wurtzite ZnSe in P63mc | GW (G0W0@PBE) | calculated band gap: 2.42 eV; vs measured: band gap = 2.8 eV (wurtzite, 0 K, direct)
hexagonal SrIn2P2 in P63/mmc | SCAN | calculated band gap: 0.73 eV
monoclinic TiPtS4 in P2/m | TASK | calculated band gap: 0.65 eV
orthorhombic perovskite KNbO3 | GW (G0W0@PBEsol) | calculated band gap: 3.50 eV
MgPbHfTiO6 in F-43m | HSE06 | calculated band gap: 3.11 eV
rock-salt AgCl in Fm-3m, (110) in-plane biaxial strain of -1.5% | HSE06@PBE | calculated band gap: 2.29 eV; vs measured: unstrained AgCl (Fm-3m): band gap = 3.0 eV
K2MgPbO4 in F-43m | HSE06@PBE | calculated band gap: 2.73 eV
anti-CdCl2-type Cs2O, (0001) in-plane biaxial strain of +2.4% | r2SCAN | calculated band gap: 1.28 eV; vs measured: unstrained Cs2O (R-3m): band gap = 2.0 eV (approximate)
rhombohedral MgCdSnGeO6 in R3, +3% biaxial strain in (0001), no Poisson relaxation | r2SCAN | calculated band gap: 1.78 eV
trigonal Mo3Si5C8 in P3m1, (0001) in-plane biaxial strain of +1.5% | PBEsol | calculated band gap: 0.00 eV
orthorhombic WMo3Te8 in Pmm2, (010) in-plane biaxial strain of +1.6% | HSE06@PBE | calculated band gap: 1.05 eV
SiO2 in P6222 | WC | calculated band gap: 5.79 eV; vs measured: SiO2 (quartz, P3121): band gap = 9.0 eV (approximate)